Computed values

In3GaTe4 (space group Pm), sheet, 1 layer | PBE+D3(BJ) (remark: doubtful) | valence band maximum below the vacuum level: 5.46 eV
Sc2AlN3 (space group C2/m), (100) surface, 13.8 Å film | DFT (r2SCAN) | valence band maximum below the vacuum level: 4.22 eV
Mo2S3Se (space group Cm), sheet, 2 layers | SCAN (remark: doubtful) | valence band maximum below the vacuum level: 5.92 eV
GaInNAs (space group P3m1, #156), (112̄0) surface, d_slab = 7.5 Å | PBE+D3(BJ) | valence band maximum below the vacuum level: 5.00 eV
ZrO2 (space group P42/nmc), (100) surface, 10.8 Å film | DFT (LDA) | valence band maximum below the vacuum level: 6.11 eV
CdO (space group F4̄3m, #216), (110) surface, d_slab = 10.7 Å | r2SCAN+D3(BJ) | valence band maximum below the vacuum level: 5.94 eV
rock-salt ScN (space group Fm-3m), (001) surface, 6.7 Å film | DFT (PBE) | valence band maximum below the vacuum level: 3.57 eV
ZrHfO₄ (space group P2₁/m, #11), (001) surface, d_slab = 14.3 Å | HSE06@PBE (remark: doubtful: the cells may differ in a second way, such as a distortion that only some of them made, so their differences needn't come from the stated change) | valence band maximum below the vacuum level: 6.93 eV
SnTiO₄ (space group I4̄m2, #119), (100) surface, d_slab = 5.8 Å | AM05 | valence band maximum below the vacuum level: 6.32 eV
SnGeTe₂ (space group Cm, #8), (010) surface, d_slab = 8.6 Å | DFT (LDA) | valence band maximum below the vacuum level: 4.69 eV
ZnCd₃Se₂Te₂ (space group Cm, #8), (010) surface, d_slab = 11.1 Å | rSCAN | valence band maximum below the vacuum level: 5.75 eV
Hf3ZrS8 (space group P-3m1), sheet, 2 layers | DFT (LDA) | valence band maximum below the vacuum level: 6.50 eV
ZnMgCl₄, Cu_Zn center in a sheet, doped with 25% copper | HSE06+D3(BJ) | valence band maximum below the vacuum level: 8.73 eV
Sc4O3Se2S (space group C2), (100) surface, 13.2 Å film | DFT (LDA) (remark: doubtful: the cells may differ in a second way, such as a distortion that only some of them made, so their differences needn't come from the stated change) | valence band maximum below the vacuum level: 5.30 eV
MgTaNbO6 (space group P42nm), (100) surface, 4.8 Å film | DFT (PBE) | valence band maximum below the vacuum level: 8.00 eV
WZ GaAs, (101̄0) surface, d_slab = 13.8 Å | rSCAN | valence band maximum below the vacuum level: 5.19 eV [measured: GaAs (F-43m): ionisation energy 5.5 eV (sum of gap and electron affinity)]
Al₂PSb (space group R3m, #160), (112̄0) surface, d_slab = 4.1 Å | DFT (PBEsol) | valence band maximum below the vacuum level: 5.57 eV
Zn₂MgS₃ (space group Cc, #9), (010) surface, d_slab = 11.5 Å | DFT (LDA) | valence band maximum below the vacuum level: 6.22 eV
HfC (space group P63/mmc), (0001) surface, 4.6 Å film | DFT (r2SCAN) | valence band maximum below the vacuum level: 3.90 eV
GaInO₃, thin (100)-oriented layer, thickness: approx. 13 Å, indexing: ordered cell, substitution: Al for outermost In | HSE06@PBE | valence band maximum below the vacuum level: 7.88 eV
rock-salt PbS (space group Fm3̄m, #225), (001) surface, d_slab = 11.7 Å | DFT (PBE) | valence band maximum below the vacuum level: 4.21 eV [measured: PbS (Fm-3m): ionisation energy 5 eV (photoemission threshold)]
BiSnSbTe₄, free-standing 2D crystal | hybrid DFT (HSE06) (remark: doubtful) | valence band maximum below the vacuum level: 5.24 eV
PbC2O4 (space group P-1), sheet, 1 layer | HSE06@PBE | valence band maximum below the vacuum level: 6.96 eV
alpha-GeSe (space group Pnma), sheet, 4 layers | DFT (r2SCAN) | valence band maximum below the vacuum level: 4.72 eV [measured: GeSe (orthorhombic layered, Pnma): ionisation energy 5.48 eV (XPS)]